First-principles data

Task: estimate the HSE06+D3 result for ZnO.
Answer: Debye temperature 409 K
Measurements on it find a Debye temperature of 416 K (wurtzite, calorimetric, low-temperature limit).

Q: What does r²SCAN0 give for rock-salt LiH?
A: The Debye temperature is 1209 K.
Experiment gives LiH (Fm-3m) a Debye temperature of 1083 K (300 K, from elastic constants, from ultrasonic elastic constants).

Q: What does r²SCANh give for cubic SrF2 (space group Fm-3m, No. 225)?
A: The Debye temperature is 380 K.
Experiment gives it a Debye temperature of 378 K (cubic, single crystal).

Q: What does HSE06+D3 give for CeCo3B2 (space group P6/mmm, No. 191)?
A: The Debye temperature is 580 K.
When it is measured, the Debye temperature is 278 K (calorimetric, specific heat).

Q: What does HSEsol give for RuIn3 (space group P42/mnm, No. 136)?
A: The Debye temperature is 318 K.
In the lab, it shows a Debye temperature of 258 K (single crystal, calorimetric, specific heat).

Task: estimate the r²SCANh result for MnGa4 (space group Im-3m, No. 229).
Answer: Debye temperature 390 K
Measurements on it find a Debye temperature of 389 K (cubic PtHg4 type, calorimetric, relaxation calorimetry).

Task: estimate the r²SCAN0 result for SmPd2Al3 (space group P6/mmm).
Answer: Debye temperature 413 K

Task: estimate the HSE06+D3 result for fcc Sr.
Answer: Debye temperature 131 K
Experimentally, it has a Debye temperature of 147 K (0 K, calorimetric).

Q: What does r²SCAN0 give for Mg2Si (space group Fm-3m)?
A: The Debye temperature is 610 K.
In experiments on it, the Debye temperature is 578 K (from elastic constants, from measured elastic constants).

Q: What does HSE06 hybrid DFT give for pyrochlore Nd2Zr2O7?
A: The Debye temperature is 536 K.
In experiments on Nd2Zr2O7 (Fd-3m), the Debye temperature is 514 K (pyrochlore, powder, calorimetric, heat capacity).

Q: What does HSE06+D3 give for YNiC2 (space group Amm2, No. 38)?
A: The Debye temperature is 643 K.
In the lab, YNiC2 (Cm) shows a Debye temperature of 620 K (polycrystal, calorimetric, relaxation calorimetry).

Q: What does B3LYP give for chalcopyrite CuInS2 (space group I-42d)?
A: The Debye temperature is 292 K.
Measurements on CuInS2 (I-42d) find a Debye temperature of 264 K (bulk).

Task: estimate the r²SCANh result for Au.
Answer: Debye temperature 132 K
In experiments on Au (Fm-3m), the Debye temperature is 164 K (calorimetric, low temperature).

Q: What does r²SCAN0 give for fluorite-type CoSi2?
A: The Debye temperature is 559 K.
In the lab, CoSi2 (Fm-3m) shows a Debye temperature of 520 K (calorimetric, low-temperature specific heat).

Q: What does PBE0 give for orthorhombic ZnSb (space group Pbca)?
A: The Debye temperature is 267 K.
When ZnSb (Pbca) is measured, the Debye temperature is 225 K (orthorhombic, 80 K).

Task: estimate the HSEsol result for EuOs4Sb12 (space group Im-3, No. 204).
Answer: Debye temperature 302 K
In experiments on it, the Debye temperature is 304 K (filled skutterudite, single crystal, calorimetric, fitted together with an Einstein mode).